Simulation summary

Compound & Symmetry & Case & Theory & Remark & Calculated VBM–CBM gap [eV] & lab value \\
\hline
2H-carborundum & - & (0001) biaxial strain, ε = -0.8% & PBEsol0 & - & 3.76 & unstrained SiC (2H, P63mc): band gap 3.2 eV \\
half-Heusler ScNiSb & F-43m & +2.25% biaxial strain in the (001) plane, other dimensions held & HSE06 & - & 0.29 & unstrained ScNiSb (F-43m): band gap 0.38 eV (Arrhenius fit of resistivity) \\
calcium dicarbide & I4/mmm & (100) biaxial strain, ε = +2.4% & PBEsol & - & 1.10 & - \\
gallium aluminum antimonide GaAl$_{3}$Sb$_{4}$ & I-42m & - & HSE06@PBE & - & 1.38 & - \\
rock-salt yttrium monoantimonide & - & - & RPBE & - & 0.00 & - \\
AlB2-type hafnium diboride & - & +3% [1-100]/[11-20] shear strain & PBEsol+SOC & - & 0.00 & unstrained HfB2 (P6/mmm): band gap 0 eV (a metal, no gap) \\
O3-sodium cobalt oxide & R-3m & - & GLLB-SC & - & 2.48 & - \\
lithium niobite (LiNbO$_{2}$) & - & - & PBEsol & - & 1.66 & - \\
marcasite-type ruthenium diarsenide & Pnnm & - & HSE06 & - & 1.08 & optical gap 0.8 eV (powder, 295 K, approximate, diffuse reflectance) \\
CuAl3 & P4/mmm & - & PBEsol & - & 0.00 & - \\
InGa2AlAs4 & P-42m & - & PBEsol & - & 0.43 & - \\
ZnO & F-43m & -2% biaxial strain in the (001) plane & GW (G0W0 from PBE) & - & 1.79 & unstrained ZnO (zinc blende, F-43m): band gap 3.27 eV \\
wurtzite BP & P63mc & - & PBE & - & 1.16 & BP (zinc blende, F-43m): band gap 2.0 eV \\
SiGe & P3m1 & - & PBE & - & 0.62 & Si0.5Ge0.5 (alloy, amorphous): optical gap 1.45 eV (film, hydrogenated a-Si,Ge:H, about 50 at.% Ge, glow discharge, Tauc plot) \\
rock-salt CsH & Fm-3m & - & HSE06@PBE & - & 3.12 & band gap 4.4 eV (at zero pressure) \\
rock-salt lithium bromide & Fm-3m & - & HSE06@PBE & - & 6.29 & band gap 7.95 eV (NaCl structure) \\
aluminium nitride & F-43m & - & HSE06@PBE & - & 4.61 & band gap 5.34 eV (zinc blende, indirect) \\
alpha-caesium chloride & - & - & revPBE & - & 5.53 & band gap 8.3 eV \\
intermetallic LiCd & Fd-3m & lattice fixed to that of LiAl & LDA (VWN) & - & 0.00 & - \\
TiSiC$_{2}$ & R3m & - & PBE0 & - & 2.75 & - \\
antifluorite Rb2S & Fm-3m & -1.6% biaxial strain in the (001) plane & PBEsol & - & 2.05 & - \\
calcium hexafluoroplumbate(IV) & Fm-3m & - & vdW-DF-C09 & - & 3.15 & - \\
HfNbCN & P3m1 & - & PBEsol & - & 0.00 & - \\
vanadium(II) selenide & P6$_{3}$/mmc & - & HSE06 & not the ground state & 0.00 & - \\